With r²SCAN, we obtain for LaCaS2 (#166) an E_form of -2.41 eV/atom.
With PET-MAD-S 1.6 (machine-learned potential), we obtain for PdMoHf2 (#123) a GH of 49.70 GPa, a Hill Young's modulus EH of 133.2 GPa, an elastic constant C11 of 196.5 GPa, an elastic constant C12 of 124.8 GPa, an elastic constant C13 of 96.05 GPa and an elastic constant C33 of 223.9 GPa.
Calculations on Co3MoSi4 (#146) with PBEsol yield an elastic constant C33 of 354.9 GPa, an elastic constant C44 of 88.60 GPa, a Poisson's ratio νH in the Hill approximation of 0.303, a longitudinal acoustic velocity (polycrystalline average) of 7.052 km/s, a shear sound speed (polycrystalline) of 3.746 km/s and a Debye temperature from elastic wave velocities of 548.9 K.
Calculations on CoFe2 (#164) (biaxially strained by -3% in the (0001) plane) with PBEsol yield a magnetization M of 2.24 Bohr magnetons per atom.
With HSE06, we obtain for NbVP2 (#26) an E_form of -0.94 eV/atom.
Calculations on strontium metasilicate (SrSiO3) (#148) with rigid-ion Morse (force field) (remark: without LO-TO splitting) yield a maximum zone-center phonon frequency (no LO-TO splitting) of 878 cm⁻¹.
Calculations on Ti2Nb2GeSi (#99) with r²SCAN yield a ρ of 6.603 g/cc, an average nearest-neighbor distance of 2.624 Å, a length of lattice vector a of 3.627 Å, a length of lattice vector c of 7.307 Å and a ⟨dNN⟩ (Nb site, 5-fold coordination) of 2.676 Å.
Calculations on ZnLuLaCa (#139) with r²SCAN yield a cell volume per atom of 31.0 Å³/atom.
Calculations on hexagonal delafossite CuScO2 (at 2.5 GPa) with HSE06 yield a computed bandgap energy of 3.87 eV. Experiment gives CuScO2 (3-layer polytype, R-3m) at ambient pressure an optical gap of 3.88 eV (powder, UV-vis absorption spectra).
Calculations on InFe8 (#139) with PET-OMat-S (machine-learned potential) yield a B0 of 125 GPa.
With PBEsol, we obtain for NaK2SbO4 (#82) a conduction-band effective mass of 0.48 m₀.
Calculations on Si3CSn2 (#44) with r²SCAN (remark: without LO-TO splitting) yield a maximum zone-center phonon frequency (no LO-TO splitting) of 525 cm⁻¹.
With MS0, we obtain for NiWTi2 (#123) an E_form of -0.21 eV/atom.
Calculations on Cs2CaTeS (Ima2) with PBEsol yield a cell volume per atom of 42.3 Å³/atom.
Calculations on InZrY (#194) with PBEsol yield an elastic constant C33 of 165.0 GPa, an elastic constant C44 of 37.86 GPa, a Drude plasma energy ħω_p averaged over directions of 3.525 eV, a ħω_p,ab of 2.487 eV, a c-axis unscreened plasma energy of 4.991 eV and a ρ × λ (directional average) of 11.75 10⁻¹⁶ Ω m².
Calculations on Y4SbS3 (Cmmm) with MACE-MPA-0 (machine-learned potential) (remark: without LO-TO splitting) yield a maximum zone-center phonon frequency (no LO-TO splitting) of 271 cm⁻¹.
With HSE06, we obtain for NiK2Br5 (#107) a maximum local spin moment of 1.165 μB.
With PBEsol, we obtain for ordered Si1.5Sn0.5O3 (#166) a cell volume per atom of 11.5 Å³/atom.
With r2SCAN+SOC, we obtain for CaN6 (#11) an E_form of -0.17 eV/atom. Experiment gives CaN6 (orthorhombic, Fddd) a formation enthalpy of 14 kJ/mol.
With HSE06, we obtain for La2Cu2GeGa (#187) a DOS near EF (about ±0.2 eV) of 0.445 states/eV per atom.
Calculations on CuCsS (#63) (ε_[010] = +1.2%, uniaxial) with r²SCAN (remark: without LO-TO splitting) yield a maximum zone-center phonon frequency (no LO-TO splitting) of 420 cm⁻¹.
Calculations on Al3ZnSc2 (#166) with HSE06 yield a computed bandgap energy of 0.00 eV.
Calculations on AuMgCsSe2 (#67) with r²SCAN yield an E_form of -1.15 eV/atom.
Calculations on anatase titanium dioxide (#141) with HSE06 yield a computed bandgap energy of 3.71 eV. In experiments on it, the band gap is 3.2 eV (anatase).
With PBEsol, we obtain for SnInMg2Sr (#107) (+5.4% [110]/[001] shear strain) a minimum optical phonon frequency ω_min at the Γ point (imaginary modes negative) of 69.19 cm⁻¹.
With PBEsol, we obtain for Ti2S (#194) a ρλ along the c-axis of 28.36 10⁻¹⁶ Ω m².
Calculations on Al3InP3Sb (#156) with r²SCAN (remark: doubtful) yield a conduction-band effective mass of 0.35 m₀.
Calculations on HfSc2SrO6 (#146) with HISS (remark: doubtful) yield a harmonic mean of the directional hole effective masses of 2.272 m₀.
Calculations on Cu2NiNb (#99) (in the MoNiCu2 lattice) with r²SCAN yield a DOS near EF (about ±0.2 eV) of 0.594 states/eV per atom and an average Fermi velocity of 4.466 10⁵ m/s.
With r²SCAN, we obtain for GaNiFeMn (#216) (at 2.5 GPa) a minimum optical phonon frequency ω_min at the Γ point (imaginary modes negative) of 223.5 cm⁻¹.
Calculations on NiIrMo2 (#123) with r²SCAN yield a DOS near EF (about ±0.2 eV) of 0.659 states/eV per atom, an average Fermi velocity of 4.417 10⁵ m/s, a GH of 138.5 GPa, a Hill Young's modulus EH of 358.8 GPa, an elastic constant C11 of 390.2 GPa and an elastic constant C12 of 257.0 GPa.
Calculations on TiK2H5 (#123) with PBEsol yield a computed bandgap energy of 0.00 eV.